compound; symmetry; theory; remark; atomic volume [Å3/atom]; measured
MgNi₂AgGe₂; No. 31; GGA-PBE; -; 15.3; -
InB₅N₆; No. 157; GGA-PBEsol; -; 7.1; -
TiSnS₄; No. 10; PBE+D3(BJ); -; 20.4; -
anti-NiAs-type NbN; -; GGA-PBE; -; 10.7; volume 10.55 Å³/atom (diffraction)
V₅S₄; No. 87; GGA-PBEsol; -; 13.6; volume 14.47 Å³/atom (diffraction)
Hf₂TiVO₈; No. 8; SevenNet-0 (machine-learned potential); -; 13.5; -
PdTe2; P-3m1; MACE-MPA-0 (machine-learned potential); -; 25.4; volume 23.90 Å³/atom (113 K, diffraction)
Ti₂WVO₈; No. 8; PET-OMat-S (machine-learned potential); -; 12.9; -
β-AlH₃; -; r²SCAN; -; 11.3; AlH3 (Pnnm): volume 9.52 Å³/atom (293 K, diffraction)
Ta2VC3; I4/mmm; PET-OMat-S (machine-learned potential); -; 10.6; -
PdRuIrNiSi₈; No. 10; r²SCAN; -; 14.7; -
ZnCd₂S₃; No. 36; PET-OMat-S+D3(BJ) (machine-learned potential); -; 23.1; -
Co5Ge2Si3; C2/m; PET-OMat-S (machine-learned potential); -; 11.6; -
Hf₂ZrTiO₈; No. 1; GGA-PBE; -; 11.5; -
InSbSeTe₂; No. 160; rev-vdW-DF2; -; 30.1; -
Sc₂TiSiO₇; No. 8; MACE-MPA-0 (machine-learned potential); -; 12.7; -
ordered In₀.₄Ga₀.₆N; No. 5; r²SCAN; -; 12.9; -
MgPb; No. 51; GGA-PBEsol; -; 25.2; -
MgSiN₂; No. 160; PBE+D3(BJ); -; 10.8; -
InAlN2; Pna21; GGA-PBEsol; -; 12.7; -
Ba₃GaN₃; No. 176; GGA-PBEsol; -; 22.3; -
Ga2PAs; P3m1; PET-MAD-S 1.6+D3(BJ) (machine-learned potential); -; 21.2; -
Cu₃AsSe₄; No. 42; GGA-PBEsol; -; 21.1; -
NbWS3Te; Pmm2; PBE+D3(BJ); -; 19.6; -
SiO₂; No. 82; MACE-MPA-0 (machine-learned potential); doubtful; 16.6; SiO2 (P3221): volume 12.56 Å³/atom (298 K, diffraction)
CuNiSn₈; No. 21; PET-OMat-S (machine-learned potential); -; 24.1; -
FeRu2Co3Ni6; Cm; MACE-MPA-0 (machine-learned potential); -; 11.6; -
ZrN; No. 194; MACE-MPA-0 (machine-learned potential); -; 12.6; ZrN (Fm-3m): volume 11.99 Å³/atom (diffraction)
S; No. 152; PBE+D3(BJ); -; 23.3; S (Fddd): volume 26.15 Å³/atom (293 K, diffraction)
Ba₂SnPbZr₄O₁₂; No. 38; MACE-MPA-0 (machine-learned potential); -; 15.3; -
TaPO; No. 14; GGA-PBE; -; 14.5; -
FeCu₄Al₅; No. 123; GGA-PBEsol; -; 12.5; -